Cr1 Cs1 P2 Se7 (C2), +1% axial strain in the [100] direction; PBE; longest Cr–X distance (X = first-shell neighbor): 2.562 Å; average transverse strain: -0.299 %
ordered WSe1.75Te0.25 (Cm); PBE+D3(BJ) (remark: doubtful: the k-points may have missed a band edge, or a crossing of bands); me*: 0.44 mₑ
Hf2 V1 (P-3m1), -2% isotropic strain within the (0001) plane; r2SCAN; density of states N(E) averaged over approximately EF ± 0.2 eV: 0.893 states/eV per atom
ordered Mg0.25Zn0.75S (P3m1), -0.75% isotropic strain within the (0001) plane; r2SCAN+D3(BJ); theoretical minimum direct energy gap: 2.953 eV; vs experiment: Mg0.25Zn0.75S (alloy, P63mc): band gap = 3.95 eV (film, 300 K, optical transmission)
platinum disulphide (PtS2), two-dimensional structure; LDA; mean nearest-neighbour (NN) spacing: 2.367 Å; vertical distance between the top and bottom atoms: 2.432 Å; a: 3.517 Å; average distance from the Pt site to its 6 nearest neighbors: 2.367 Å
Mo1 S4 Ta1 (P-6m2), +2.4% (0001) biaxial strain, out-of-plane dimension fixed; PBE+D3(BJ); mean nearest-neighbour (NN) spacing: 2.453 Å; minimum first-shell distance around Ta: 2.470 Å; longest Ta–X distance (X = first-shell neighbor): 2.470 Å
Co4InAlB4 (Cmmm); WC; density of states N(E) averaged over approximately EF ± 0.2 eV: 0.575 states/eV per atom
plumbous oxide (PbO) (Pmn21); LDA; hole conductivity effective mass (directional harmonic mean): 2.169 mₑ
Nb2CrSe4 (C2/m); PBEsol (remark: doubtful); theoretical electronic band gap: 0.00 eV
In3Ga4AlSe8 (P3m1); PBE+D3(BJ); volume: 26.2 Å3/atom
Ga2PAs (P-4m2); LDA; theoretical minimum direct energy gap: 1.134 eV; vs experiment: GaP0.5As0.5 (alloy, F-43m): smallest direct gap = 2.04 eV (polycrystal, 1e+17 carriers per cm³, 300 K, electroreflectance)
CaPb3 (Pm-3m); LDA; minimum optical phonon frequency ω_min at the Γ point (imaginary modes negative): 46.29 cm-1